Computed values

Task: estimate the DFT-HSE06 result for a Te_Ga center in chalcopyrite GaAgSe2 (doped with 10% tellurium).
Answer: calculated widest gap near the Fermi level 0.951 eV, calculated gap between filled and empty levels 0.951 eV, net spin moment of the cell 1 μB and largest spin moment on one atom 0.290 μB
Measurements on undoped GaAgSe2 (I-42d) find a band gap of 1.83 eV (polycrystal, 10 K, photoluminescence).

Q: What does DFT-r2SCAN give for Mn2Pd3Co4 in C2/m?
A: The density of states within about 0.4 eV of the Fermi level is 0.640 states/eV per atom, the spin polarisation near the Fermi level is -57.44 % and the largest spin moment on one atom is 3.741 μB.

Q: What does HISS give for the Bi3AsS3(010) surface in P2_1/m (4.1 Å thick)?
A: The electron affinity is 4.2 eV.

Q: What does DFT-HSE06 give for the (10-11) surface of AlB2-type MgB2 in P6/mmm (10.6 Å film)?
A: The density of states within about 0.2 eV of the Fermi level is 0.187 states/eV per atom.

Q: What does r2SCAN+SOC give for B substituting for C in Y2RuAgC in P4/mmm (1 in 6)?
A: The density of states within about 0.4 eV of the Fermi level is 0.488 states/eV per atom.

Q: What does DFT-r2SCAN give for the Cu2PtCo2(110) surface in Immm (4.2 Å thick)?
A: The density of states within about 0.2 eV of the Fermi level is 0.564 states/eV per atom, the spin polarisation near the Fermi level is -43.29 % and the largest spin moment on one atom is 2.095 μB.

Task: estimate the PBEsol+D3(BJ) result for the (11-20) surface of Zn5SSe3Te in R3m (6.0 Å film).
Answer: ionization potential 5.7 eV

Q: What does DFT-HSE06 give for a Pd_i (q = 0) center in Bi2Pd5 in P-1 (28-atom supercell, Bi-rich conditions) (remark: doubtful: it includes the strain energy of another functional's geometry)?
A: The formation energy is 1.0 eV.